{"formula": "orthorhombic NiGe", "sg": "Pnma", "measured": "a = 5.381, b = 3.428, c = 5.811 Å (diffraction, on the paper's own axes)", "xc": "DFT-PBEsol", "lattice constant a [angstrom]": 5.324, "cell length b [angstrom]": 3.433, "cell parameter along the c axis [angstrom]": 5.740, "calculated density [g/cc]": 8.313, "average nearest-neighbor distance ⟨d_NN⟩ [angstrom]": 2.324}
{"formula": "NbMoS2Se2", "sg": "P-6m2", "case": "biaxial ε_∥ = +3%, (0001) plane", "xc": "rev-vdW-DF2", "lattice constant a [angstrom]": 3.413, "cell parameter along the c axis [angstrom]": 12.32, "calculated density [g/cc]": 5.490, "average nearest-neighbor distance ⟨d_NN⟩ [angstrom]": 2.530, "min. Nb–1NN distance [angstrom]": 2.498, "distance from niobium to the furthest atom in its first coordination sphere [angstrom]": 2.498}
{"formula": "YScAl2N4", "sg": "Cmmm", "case": "pressure: 8 GPa", "xc": "DFT-PBE", "lattice constant a [angstrom]": 6.249, "cell length b [angstrom]": 8.823, "cell parameter along the c axis [angstrom]": 3.121, "calculated density [g/cc]": 4.705, "average nearest-neighbor distance ⟨d_NN⟩ [angstrom]": 2.181, "min. Al–1NN distance [angstrom]": 2.207}
{"formula": "CoPt2Ni3", "sg": "Cm", "case": "biaxial ε_∥ = +0.8%, (100) plane", "xc": "DFT-PBEsol", "lattice constant a [angstrom]": 10.96, "cell length b [angstrom]": 2.656, "cell parameter along the c axis [angstrom]": 5.183, "calculated density [g/cc]": 14.11, "average nearest-neighbor distance ⟨d_NN⟩ [angstrom]": 2.524, "min. Pt–1NN distance [angstrom]": 2.524}
{"formula": "YSc2InN4", "sg": "I-4m2", "case": "biaxial ε_∥ = -0.75%, (001) plane", "xc": "DFT (r2SCAN)", "lattice constant a [angstrom]": 4.621, "cell parameter along the c axis [angstrom]": 9.325, "calculated density [g/cc]": 5.833, "average nearest-neighbor distance ⟨d_NN⟩ [angstrom]": 2.255, "min. Y–1NN distance [angstrom]": 2.313, "distance from yttrium to the furthest atom in its first coordination sphere [angstrom]": 2.414}
{"formula": "Cd2PI", "sg": "P3m1", "case": "biaxial ε_∥ = -1.6%, (0001) plane", "xc": "rev-vdW-DF2", "lattice constant a [angstrom]": 4.322, "cell parameter along the c axis [angstrom]": 7.703, "calculated density [g/cc]": 5.099, "average nearest-neighbor distance ⟨d_NN⟩ [angstrom]": 2.607, "min. P–1NN distance [angstrom]": 2.461, "distance from phosphorus to the furthest atom in its first coordination sphere [angstrom]": 2.503}
{"formula": "TaNb3N4", "sg": "Pmm2", "case": "biaxial ε_∥ = -0.5%, (001) plane", "xc": "DFT-PBEsol", "lattice constant a [angstrom]": 2.941, "cell length b [angstrom]": 5.490, "cell parameter along the c axis [angstrom]": 5.135, "calculated density [g/cc]": 10.33, "average nearest-neighbor distance ⟨d_NN⟩ [angstrom]": 2.184, "min. Nb–1NN distance [angstrom]": 2.183}
{"formula": "Hg2SeS", "sg": "P-4m2", "xc": "DFT (r2SCAN)", "lattice constant a [angstrom]": 4.287, "cell parameter along the c axis [angstrom]": 6.069, "calculated density [g/cc]": 7.625, "average nearest-neighbor distance ⟨d_NN⟩ [angstrom]": 2.606}
{"formula": "Pb2STe", "sg": "P4/nmm", "case": "pressure: 1.5 GPa", "xc": "DFT (r2SCAN)", "lattice constant a [angstrom]": 4.408, "cell parameter along the c axis [angstrom]": 12.38, "calculated density [g/cc]": 7.927, "average nearest-neighbor distance ⟨d_NN⟩ [angstrom]": 2.972, "min. S–1NN distance [angstrom]": 2.912, "distance from sulfur to the furthest atom in its first coordination sphere [angstrom]": 3.117}
{"formula": "Er7Mn4C9", "sg": "C2/m", "xc": "DFT-PBE", "lattice constant a [angstrom]": 11.21, "cell length b [angstrom]": 4.951, "cell parameter along the c axis [angstrom]": 11.21, "conventional unit cell angle β [°]": 110.1}
{"formula": "HgSbSe2", "sg": "P3m1", "xc": "DFT-PBE", "lattice constant a [angstrom]": 4.849, "cell parameter along the c axis [angstrom]": 6.915, "calculated density [g/cc]": 5.664, "average nearest-neighbor distance ⟨d_NN⟩ [angstrom]": 2.739}
{"formula": "ilmenite NiTiO3", "sg": "R-3", "case": "+1.2% axial strain in the [1-100] direction", "measured": "unstrained NiTiO3 (hexagonal, R-3): density 5 g/cm³ (298 K); unstrained NiTiO3 (ilmenite, R-3): a = 5.044, c = 13.819 Å", "xc": "DFT-PBE", "lattice constant a [angstrom]": 5.105, "cell parameter along the c axis [angstrom]": 13.78, "calculated density [g/cc]": 4.993, "average nearest-neighbor distance ⟨d_NN⟩ [angstrom]": 1.918, "min. Ni–1NN distance [angstrom]": 2.048, "distance from nickel to the furthest atom in its first coordination sphere [angstrom]": 2.108}
{"formula": "MgBi2O5", "sg": "Cmcm", "case": "pressure: 6 GPa", "xc": "DFT-PBEsol", "lattice constant a [angstrom]": 4.213, "cell length b [angstrom]": 10.49, "cell parameter along the c axis [angstrom]": 10.63, "calculated density [g/cc]": 7.383, "average nearest-neighbor distance ⟨d_NN⟩ [angstrom]": 2.090, "min. O–1NN distance [angstrom]": 1.991}
{"formula": "LaTaSe4", "sg": "Cmc2_1", "xc": "DFT (r2SCAN)", "lattice constant a [angstrom]": 5.032, "cell length b [angstrom]": 17.80, "cell parameter along the c axis [angstrom]": 7.149, "calculated density [g/cc]": 6.595, "average nearest-neighbor distance ⟨d_NN⟩ [angstrom]": 2.589, "min. Ta–1NN distance [angstrom]": 2.400}
{"formula": "YScInN3", "sg": "P3m1", "xc": "DFT-PBEsol", "lattice constant a [angstrom]": 3.322, "cell parameter along the c axis [angstrom]": 7.950, "calculated density [g/cc]": 6.353, "average nearest-neighbor distance ⟨d_NN⟩ [angstrom]": 2.306, "min. In–1NN distance [angstrom]": 2.327, "distance from indium to the furthest atom in its first coordination sphere [angstrom]": 2.357}
{"formula": "Tl4Ga4SSe7", "sg": "Pm", "case": "biaxial ε_∥ = +2%, (001) plane", "xc": "rev-vdW-DF2", "lattice constant a [angstrom]": 6.990, "cell length b [angstrom]": 4.009, "cell parameter along the c axis [angstrom]": 16.05, "calculated density [g/cc]": 6.208, "average nearest-neighbor distance ⟨d_NN⟩ [angstrom]": 2.553, "min. S–1NN distance [angstrom]": 2.627}